First-principles data

Q: What does DFT (LDA) give for the (001) surface of monoclinic HfO2 (space group P21/c) (10.3 Å film)?
A: The ionization potential is 7.42 eV.

Q: What does DFT-PBE give for MgCdO2 (space group P-4m2, tetragonal) (remark: doubtful: it includes the strain energy of another functional's geometry)?
A: The E_mix (ref. CdO and MgO, both F-43m) is 5.919 meV atom⁻¹.

Task: estimate the DFT-PBEsol result for the (100) surface of NbNi3 (space group Pmmn) (8.4 Å film).
Answer: surface formation energy 2.49 J/m²

Q: What does HSE06@PBE give for an atomically thin sheet of antimony selenide (space group Pnma, orthorhombic) (1-layer-thick film)?
A: The ionization potential is 5.48 eV.
As measured, Sb2Se3 (orthorhombic, Pbnm setting, Pnma) has an ionisation energy of 5.13 eV ((100) face, XPS valence band edge and secondary electron cut-off).

Task: estimate the DFT-r2SCAN result for MgZnCd2O4 (space group Pm, monoclinic).
Answer: harmonic average of the effective mass of holes over crystal directions 0.594 m_0 and E_mix (ref. MgZn3O4 and MgCd3O4, both Pm) -2.174 meV atom⁻¹

Q: What does HSE06@PBE give for a sheet of W2Se3Te (space group C2/m) (2 layers)?
A: The calculated lowest direct bandgap is 1.816 eV.

Q: What does DFT-r2SCAN give for the (11-20) surface of wurtzite SiGe (space group P63mc) (7.9 Å film, hydrogen-capped)?
A: The electron affinity is 2.94 eV.

Q: What does TPSS give for an atomically thin sheet of BiSb3Se2Te4?
A: The electron affinity is 4.40 eV.

Task: estimate the DFT-PBEsol result for an atomically thin sheet of molybdenum ditelluride.
Answer: calculated largest gap near EF 1.095 eV and calculated HOMO-LUMO energy gap ΔEHL 1.095 eV

Q: What does DFT (LDA) give for tin incorporated on the chromium sublattice (Sn_Cr) in copper chromium disulfide (space group R3m, rhombohedral) (on 1 of 7 sublattice sites)?
A: The total magnetization of the cell is 17 Bohr magnetons and the highest spin magnetic moment among all atomic sites is 2.730 Bohr magnetons.

Q: What does DFT-PBEsol give for CoZnTe2 (space group P-3m1)?
A: The length of lattice vector a is 4.188 Å, the c lattice constant is 5.153 Å, the mass per unit volume is 8.051 g/cm³, the mean distance to the closest neighbouring atom is 2.618 Å and the shortest interatomic distance d_min is 2.576 Å.

Q: What does DFT-PBEsol give for a neutral silver-on-sulfur antisite defect (Ag_S) in silver sulfide (space group Cmcm, orthorhombic) (24-atom supercell at -1% (001) epitaxial strain)?
A: The average nearest-neighbor outward relaxation at the defect site is 0.022 Å and the displacement d_max of the most displaced host atom is 1.046 Å.

Task: estimate the DFT-PBE result for the (0001) surface of D024 HfPd3 (space group P63/mmc) (11.6 Å film).
Answer: surface formation energy 1.56 J/m²

Task: estimate the DFT-PBEsol result for As substituting for Sb in famatinite Cu3SbS4 (space group I-42m) (1 in 4).
Answer: length of lattice vector a 5.318 Å, c lattice constant 10.61 Å, doped-site bond distance d_avg, averaged over the 4 nearest neighbours 2.322 Å and lattice volume change on a per-atom basis -1.345 %

Q: What does DFT-PBEsol give for the (11-20) facet of MgCdSTe (space group P3m1, trigonal) (6.5 Å thick layer)?
A: The mean distance to the closest neighbouring atom is 2.506 Å, the slab thickness between the outermost nuclei is 4.970 Å and the shortest interatomic distance d_min is 2.368 Å.

Q: What does DFT-PBE give for the (100) facet of ZrPtGe2 (space group Pmn2_1, orthorhombic) (8.2 Å thick layer)?
A: The DOS within ~0.2 eV of EF is 0.533 states/eV per atom.